Computed values

Mg$_2$RuGe in P6$_3$/mmc / r2SCAN meta-GGA / E$_{form}$ -0.26 eV atom⁻¹
yttrium platinum antimonide in P6$_3$mc / r2SCAN meta-GGA / E$_{form}$ -1.24 eV atom⁻¹
NbBeSi in P6$_3$/mmc / r2SCAN meta-GGA / E$_{form}$ -0.44 eV atom⁻¹
LuPtSn in F$\bar{4}$3m / r2SCAN meta-GGA / E$_{form}$ -1.12 eV atom⁻¹
alpha-lithium aluminum oxide in R$\bar{3}$m / r2SCAN meta-GGA / E$_{form}$ -2.95 eV atom⁻¹; vs experimental value: LiAlO2 (P41212): formation enthalpy -1188 kJ/mol (298.15 K, isoperibol solution calorimetry)
beryllium diboride in Cmcm / r2SCAN meta-GGA / E$_{form}$ -0.11 eV atom⁻¹; vs experimental value: BeB2 (phase not stated): formation enthalpy -15.5 kcal/mol (298 K)
Zr2TiMoSb2 in P-4m2 / DFT (PBEsol) / E$_{form}$ -0.57 eV atom⁻¹
brucite Mg(OH)2 in P-3m1 / rev-vdW-DF2 / E$_{form}$ -1.82 eV atom⁻¹; vs experimental value: formation enthalpy -925.5 kJ/mol (brucite, 298 K)
Rb$_2$Li$_2$HfSe$_4$ in C222 / r2SCAN meta-GGA / E$_{form}$ -1.51 eV atom⁻¹
SnGeO4 in I-4 / HSE06 hybrid DFT / E$_{form}$ -1.51 eV atom⁻¹
Cu$_2$CdSiSe$_4$ in Pmn2$_1$ / r²SCAN+rVV10 / E$_{form}$ -0.46 eV atom⁻¹
1T-titanium diselenide in P$\bar{3}$m1 / r2SCAN meta-GGA / E$_{form}$ -1.30 eV atom⁻¹